With DFT-r2SCAN, we obtain for orthorhombic ZrWSi₂ (space group Pmmm, orthorhombic) a volume of 16.0 Å³/atom.
With DFT-PBEsol, we obtain for rutile SnO₂ a volume of 12.7 Å³/atom. In experiments on it, the volume is 11.92 Å³/atom (diffraction).
Calculations on bcc V with DFT (LDA) yield a volume of 12.5 Å³/atom. As measured, it has a volume of 13.88 Å³/atom (diffraction).
With DFT-PBEsol, we obtain for monoclinic IrCoNi₂Si₄ (space group Pm, monoclinic) (+3% biaxial strain in (001), no Poisson relaxation) a mean distance to the nearest neighbour of 2.332 Å, a shortest distance from Si to its first shell of neighbours of 2.308 Å and a longest distance from Si to its first shell of neighbours of 2.787 Å.